Computed values

[RPBE] CsGaS2-mC16 (space group C2/c, no. 15): volume = 36.4 Å³/atom; vs expt.: volume 30.83 Å³/atom (diffraction)
[DFT-LDA] Ru3Ir intermetallic (space group Imm2, no. 44), -1.6% biaxial strain parallel to (100): density of states within about 0.2 eV of the Fermi level = 0.754 states/eV per atom, mean Fermi velocity = 6.298 10⁵ m/s
[GW (G₀W₀@PBE)] indium aluminum phosphide In2AlP3 (space group P3m1, no. 156), +1% biaxial strain parallel to (11-20): calculated smallest direct gap = 1.508 eV
[GGA-PBEsol] AlTaN2O (space group C2/m, no. 12), +1.6% biaxial strain parallel to (001): lattice constant a = 7.720 Å, lattice constant b = 8.018 Å, lattice constant c = 5.056 Å, density = 6.938 g/cm³, mean distance to the nearest neighbour = 1.928 Å, shortest distance from O to its first shell of neighbours = 1.987 Å
[r²SCAN] tantalum tungsten nitride TaW2N3 (space group Cm, no. 8): density of states within about 0.2 eV of the Fermi level = 0.421 states/eV per atom
[HSEsol] TiSn2SiO8 (space group P3m1), at 2 GPa: calculated band gap = 5.00 eV
[GGA-PBEsol] Ga5AlP3As3 (space group Pmm2), +2% uniaxial strain along [001]: longest distance from Ga to its first shell of neighbours = 2.443 Å, mean transverse strain = -0.601 %
[GGA-PBEsol] Sn (space group R-3, no. 148): volume = 30.0 Å³/atom; vs expt.: Sn (I41/amd): volume 27.05 Å³/atom (diffraction)
[PW91] mercury zinc tin phosphide HgZn2Sn3P6 (space group P-4m2, no. 115): calculated band gap = 0.00 eV
[optB88-vdW] Na3As (space group Fm-3m), -1% uniaxial strain along [110] (remark: without LO-TO splitting): highest zone-center phonon frequency = 187 cm-1
[GGA-PBEsol] Ag2CuSb (space group Pmn21): volume = 17.3 Å³/atom
[r²SCAN] hafnium platinum silicide HfPtSi (space group F-43m, no. 216) (remark: without LO-TO splitting): highest zone-center phonon frequency = 262 cm-1
[GGA-PBE] manganese mercury sulfide Mn2HgS3 (space group Imm2, no. 44), spin-polarized, FM: lattice constant a = 4.073 Å, lattice constant b = 12.15 Å, lattice constant c = 5.730 Å, density = 4.763 g/cm³, mean distance to the nearest neighbour = 2.451 Å
[GGA-PBE] NaLaHf2Te6 (space group Amm2): volume = 36.2 Å³/atom
[r²SCAN] hafnium oxide HfO2 (space group P4_2/nmc, no. 137), at 12 GPa: lowest optical phonon at the zone centre (negative if imaginary) = 119.5 cm⁻¹
[HSE06+D3(BJ)] Al4BiAs2Sb (space group R3m, no. 160): calculated smallest direct gap = 0.361 eV